Calculated properties

r2SCAN+U predicts that FeRhO3 (Pna21) has a bulk modulus of 236 GPa.

DFT-r2SCAN predicts that tetragonal Zn2PdNb (P4mm) has a density of 9.13 g/cm³, an energy above competing phases of 69 meV/atom, a cohesive energy of 3.69 eV/atom and a states at Fermi level of 0.41 per eV per atom.

r2SCAN+rVV10 predicts that hexagonal In2S3 (P6_1) has a volume of 25.7 Å³ per atom. In the lab, In2S3 (R-3c) shows a volume of 21.83 Å³/atom (diffraction).

r2SCAN+U gives monoclinic FeCoNiCuO4 (P2/c) a formation energy of -1.24 eV per atom.